* Ge1 Mg1 Rh2 (space group Fm-3m): PBEsol mean atomic volume 14 Å³/atom
* As1 B2 Mo5 (space group I4/mcm): r²SCAN+rVV10 mean atomic volume 13 Å³/atom
* Ge1 Rh2 Sb1 (space group Pmn2₁), nonmagnetic calculation: r²SCAN mean atomic volume 17 Å³/atom
* Nowotny chimney-ladder Rh₁₇Ge₂₂: r²SCAN mean atomic volume 16 Å³/atom
* Al2 Li1 Pt1 (space group Fm-3m): r²SCAN mean atomic volume 14 Å³/atom [measured: volume = 13.44 Å³/atom (diffraction)]
* Cs2 I4 Pd1 (space group P4/mmm): r²SCAN+rVV10 mean atomic volume 49 Å³/atom
* Nd₂O₂Te (neodymium oxytelluride) (space group I4/mmm): r²SCAN mean atomic volume 21 Å³/atom [measured: volume = 20.75 Å³/atom (diffraction)]
* Mg2 Po1 Se1 (space group I-42d): r²SCAN+rVV10 mean atomic volume 31 Å³/atom
* CsZnF3 (space group P63/mmc): r²SCAN mean atomic volume 18 Å³/atom
* ThTe₂ (thorium ditelluride) (space group P4/nmm), nonmagnetic calculation: r²SCAN+rVV10 mean atomic volume 32 Å³/atom
* Ag1 Li1 O1 (space group I4/mmm): r²SCAN mean atomic volume 13 Å³/atom
* Al1 Ga1 La1 (space group P-6m2): PBEsol mean atomic volume 24 Å³/atom
* Ba2 Ge2 H1 (space group Pmmn): r²SCAN+rVV10 mean atomic volume 28 Å³/atom
* Ga2 Ir1 (space group Fm-3m): r²SCAN mean atomic volume 17 Å³/atom [measured: Ga2 Ir1 (Cmcm): volume = 15.32 Å³/atom (diffraction)]
* Ga1 Pd1 Y1 (space group Pnma): r²SCAN mean atomic volume 20 Å³/atom
* Al8 Cu4 Sm1 (space group I4/mmm): BEEF-vdW mean atomic volume 16 Å³/atom
* TbMgNi (space group Cmcm): r²SCAN mean atomic volume 21 Å³/atom
* Ba3MgS3Cl2 (space group P63/mcm): r²SCAN+rVV10 mean atomic volume 27 Å³/atom
* SrLu2O4 (space group Pnma): r²SCAN mean atomic volume 14 Å³/atom
* Th2Ni2In (space group P4/mbm): r²SCAN mean atomic volume 22 Å³/atom
* P1 Pd8 Zn2 (space group P4/mmm): r²SCAN mean atomic volume 15 Å³/atom
* UAl2Si2 (space group Cmmm): r²SCAN mean atomic volume 18 Å³/atom
* Ga1 S3 Tl3 (space group Cmc2₁): optB86b-vdW mean atomic volume 27 Å³/atom
* Ga22 Ir7 Li11 Pt4 (space group C2/m): r²SCAN mean atomic volume 14 Å³/atom